According to HSE06, on the structure from r2SCAN, of the electrons alone, at long wavelengths, HfSnO3 (hafnium tin oxide) [R3m] has a HSE06 birefringence of 0.070 and a HSE06 refractive index of 2.222. At the r2SCAN+rVV10 level, the (112) surface of In4As3Te [I-42m] shows a surface energy σ of 0.42 J/m². According to r2SCAN+rVV10, a (110) slab of TiSb2O5 [C2/c] has an ionization energy of 6.47 eV. According to r2SCAN+U, Ba2CuO3 (barium copper oxide) [P4_2/mmc] has a shear elastic modulus of 43 GPa and a modulus of elasticity of 111 GPa. According to DFT-r2SCAN, a (110) slab of intermetallic GdFePd6 [Fm-3m] has a surface energy σ of 1.53 J/m². Experiment gives FeAsS (P21/c) a bulk modulus of 123 GPa (powder, synchrotron X-ray diffraction in a diamond anvil cell to 28.2 GPa). According to r2SCAN+rVV10, arsenopyrite (iron arsenic sulfide) has a bulk elastic modulus of 157 GPa. At the DFT-r2SCAN level, full-Heusler TiFe2Ge (temperature: 600, doping: 21) shows a Nv*K* (n-type, n = 10²¹ cm⁻³, T = 600 K) of 4.9, a peak σS² along the most favorable axis relative to σS² along the least favorable axis at equal n-type doping (600 K) of 1.0, a Fermi surface complexity factor at a hole concentration of 10²¹ cm⁻³ and 600 K of 1.9 and a best-to-worst-axis S²σ ratio at 600 K, at the hole concentration that maximizes the best-axis S²σ of 1.0. According to DFT-r2SCAN, La2Mg14Ga3 [R-3m] has a shear elastic modulus of 34 GPa and a modulus of elasticity of 82 GPa. According to Boltzmann equation in r2SCAN+U, Zn2Ni3O8 (zinc nickel oxide) [C2/m] has a relative contribution of phonon coherences to the lattice thermal conductivity at 300 K (BTE, r2SCAN+U) of 1.75 %, a r2SCAN+U Boltzmann-transport phonon thermal conductivity anisotropy factor (highest/lowest direction) at T = 300 K of 1.75, a r2SCAN+U BTE phonon thermal conductivity κph in the direction of poorest heat conduction at 300 K of 12.72 W/mK, a mean phonon Γ/ω at 300 K (r2SCAN+U BTE) of 1.10 % and an average κ_lat (r2SCAN+U, 300 K) of 17.5 W/mK. According to DFT-r2SCAN, intermetallic SrPt3Ga6 [P2_1/m] has a mass per unit volume of 9.49 g/cc, an E_compound − E_competing phases of 48 meV atom⁻¹, a cohesive energy (E_coh) of 4.26 eV per atom and a DOS at the Fermi level of 0.40 per eV per atom. At the r2SCAN+rVV10 level, a (11-1) slab of BaSn7S8 (barium tin sulfide) [Cm] shows a surface energy σ of 0.47 J/m². At the DFT-r2SCAN level, aluminum arsenate (AlAsO4) [Cmmm] (temperature: 300) shows a c-axis κ_lat at 300 K from first-principles Boltzmann transport (r²SCAN) of 68.13 W/mK. According to r2SCAN+rVV10, a (010) slab of Be3TeSe2 [Cc] has an ionization energy of 5.91 eV. At the DFT-HSE06 level, SnMg2GeN4 [Pmn2_1] shows a volume per atom of 12.7 Å³ per atom. According to Meep, on r2SCAN with the gap of HSE06, Mg3BiN [P63/mmc] has a 365 nm extinction ratio as a wire-grid polarizer of 45.0 dB and a transmission of the wire grid at 365 nm of 61 %. At the DFT-r2SCAN level, Ti2La3Ge2Si2N11 [Pba2] shows an E_f of -1.27 eV per atom. According to DFT-r2SCAN, V2Mn3Fe4Si3 [P-3m1] has an E_f of -0.34 eV per atom. According to r2SCANh, BaCdSnP2 (barium cadmium tin phosphide) [R-3m] has a calculated VBM–CBM gap of 0.61 eV. At the DFT-r2SCAN level, TaK3SeS3 [R3m] shows an ion-clamped dielectric constant of 3.80. At the DFT-r2SCAN level, LuHfInN (lutetium hafnium indium nitride) [P6_3mc] shows a ρ(300 K) of 15.2 μΩ-cm. At the r2SCAN+rVV10 level, RbNa2As (rubidium sodium arsenide) [Fm-3m] shows a magnetic moment per atom of 0.00 Bohr magnetons per atom. According to DFT-r2SCAN, Ru2TiSi (ruthenium titanium silicide) [Fm-3m] has a mass per unit volume of 8.72 g/cc and a cohesive energy (E_coh) of 6.45 eV per atom. At the r2SCAN+rVV10 level, cinnabar (mercury sulfide) (temperature: 300) shows a c-axis κ_lat at 300 K from first-principles Boltzmann transport (r²SCAN) of 1.50 W/mK. At the DFT-r2SCAN level, a (201) slab of Bi2O9Se2 [C2/m] shows a surface energy σ of 0.30 J/m². According to DFT-PBEsol, intermetallic Dy2CuAg [Fm-3m] has a bulk elastic modulus of 79 GPa. According to DFT-r2SCAN, Ta3O5F4 [P2_1] has a magnetic moment per atom of 0.00 Bohr magnetons per atom. According to DFT-r2SCAN, HfTiN2 (hafnium titanium nitride) [R-3m] has a root-mean-square band velocity at EF of 7.12 10⁵ m/s, a plasma frequency along the a axis of 7.31 eV, a plasma energy along the b direction of 7.31 eV and a ħω_p,c of 6.27 eV. According to r2SCAN+rVV10, Ge4Te3Se [P2/c] has a volume per atom of 25.9 Å³ per atom. At the r2SCAN+U level, NaV4O9 [Pc] (remark: the magnetic order is undecided) shows a maximum on-site magnetic moment of 0.68 Bohr magnetons and a magnetization of 0.07 T. At the DD-r2SCANH with spin-orbit coupling level, beryllium telluride (BeTe) [P4_2/mnm] shows a DD-r2SCANH minimum direct gap minus fundamental gap of 0.29 eV. According to DFT-r2SCAN, HoScRu2B4 (holmium scandium ruthenium boride) [Pmn2_1] has an E_f of -0.71 eV per atom. At the DFT-r2SCAN level, a (001) slab of NbKO2F [P4/mmm] shows a work function Φ of 2.22 eV.